DFT results

When monoclinic indium niobate (space group C2/m, no. 12) is calculated with MACE-MPA-0 (machine-learned potential), the volume per atom is 14.9 Å^3/atom. Measurements on InNbO4 (P2/c) find a volume of 11.96 Å³/atom (diffraction).
We ran r2SCAN0 on tetragonal KZnAs (space group P4/nmm, no. 129) and found that its volume per atom is 24.0 Å^3/atom. Experimentally, KZnAs (P63/mmc) has a volume of 26.43 Å³/atom (diffraction).
We ran HSE12s on orthorhombic Zr2Ti3VO2 (space group Imm2, no. 44) (-2.4% uniaxial strain along [010]) and found that its volume per atom is 13.9 Å^3/atom.
We ran r2SCAN+D3(BJ) on rhombohedral CdFCl (space group R-3m, no. 166) and found that its volume per atom is 18.9 Å^3/atom.
We ran r2SCAN+SOC on trigonal Cd2LaS3 (space group P-3m1, no. 164) and found that its volume per atom is 22.4 Å^3/atom.
When orthorhombic GaScIn2N4 (space group Cmmm, no. 65) is calculated with r2SCAN meta-GGA, the volume per atom is 11.6 Å^3/atom.
We ran r2SCAN meta-GGA on ZnCdGeSe4 (space group I-4) and found that its volume per atom is 26.6 Å^3/atom.
When In3GaN4 (space group P-43m) is calculated with GFN1-xTB (tight binding), the volume per atom is 16.0 Å^3/atom.
We ran DFT-LDA on monoclinic Sr2CaPbTe4 (space group P2/m, no. 10) (+0.5% uniaxial strain along [001]) and found that its volume per atom is 33.4 Å^3/atom.
We ran HSE06 hybrid DFT on Au2ZnGeTe4 (space group I-4) and found that its volume per atom is 29.9 Å^3/atom.
We ran WC on SrAgIn2 (space group R3m) and found that its volume per atom is 27.7 Å^3/atom.
When tetragonal Pb2SSe (space group P-4m2, no. 115) is calculated with WC, the volume per atom is 36.8 Å^3/atom.
We ran GGA-PBEsol on cubic TaMn4Os (space group F-43m, no. 216) and found that its volume per atom is 12.0 Å^3/atom.
We ran r2SCAN+rVV10 on monoclinic SrPb2O2Cl2 (space group C2/m, no. 12) and found that its volume per atom is 23.8 Å^3/atom.
We ran GGA-PBEsol on magnetite (ferroferric oxide) (at 20 GPa) (remark: doubtful: the run may have ended in a false, metastable or unconverged electronic or spin state) and found that its volume per atom is 8.7 Å^3/atom. In experiments on Fe3O4 (Fd-3m) at ambient pressure, the volume is 10.50 Å³/atom (diffraction).
We ran AM05 on Sr2AlTaO6 (space group C2/m) and found that its volume per atom is 11.8 Å^3/atom.